Calculated properties

Cs₃Ta₂OCl₁₀ (space group I4/mmm)
functional: r2SCAN+rVV10
computed least direct gap: 0.14 eV
computed band gap with spin-orbit coupling: 0.14 eV

rubidium gallium aluminum sulfide (Rb₂GaAlS₄) (space group Fddd)
functional: r2SCAN+rVV10
computed least direct gap: 3.51 eV

Sr2CaTe3 (space group Immm)
functional: HSE06 hybrid DFT
computed least direct gap: 3.04 eV
computed band gap with spin-orbit coupling: 2.08 eV
computed least direct gap with spin-orbit coupling: 2.82 eV

SiO₂ (space group C2/c)
functional: HSE06 hybrid DFT
computed least direct gap: 7.61 eV
computed band gap with spin-orbit coupling: 7.61 eV
measured: SiO2 (P42/mnm): optical gap 8.75 eV (single crystal, 290 K, optical absorption threshold); SiO2 (phase not stated): band gap 9.0 eV (300 K)

thallium erbium cadmium chloride (TlErCdCl₆) (space group P-31c)
functional: HSE06 hybrid DFT
remark: 4f levels left out
computed least direct gap: 4.70 eV
computed band gap with spin-orbit coupling: 4.65 eV
computed least direct gap with spin-orbit coupling: 4.65 eV

potassium technetium chloride (KTcCl₃) (space group C2/c)
functional: HSE06 hybrid DFT
computed least direct gap: 3.30 eV
computed band gap with spin-orbit coupling: 3.25 eV

rubidium gadolinium manganese oxide (RbGdMnO₃) (space group Cmcm)
functional: r2SCAN+U
computed least direct gap: 2.37 eV

uranium vanadium selenide (UVSe₃) (space group Pnma)
functional: HSE06 hybrid DFT
computed least direct gap: 1.19 eV

C₁₀H₁₂IN₃O₆S (space group P2₁/m)
functional: HSE06 hybrid DFT
computed least direct gap: 3.04 eV
computed band gap with spin-orbit coupling: 3.02 eV
computed least direct gap with spin-orbit coupling: 3.02 eV

C6H22Cl7N4Rh (space group C2/c)
functional: r2SCAN+rVV10
computed least direct gap: 2.23 eV

Pb₃O₂(SO₄) (space group P2₁/m)
functional: HSE06 hybrid DFT
computed least direct gap: 3.94 eV
computed band gap with spin-orbit coupling: 3.70 eV
computed least direct gap with spin-orbit coupling: 3.76 eV

RbNaLiP (space group R3m)
functional: HSE06 hybrid DFT
computed least direct gap: 0.68 eV
computed band gap with spin-orbit coupling: 0.62 eV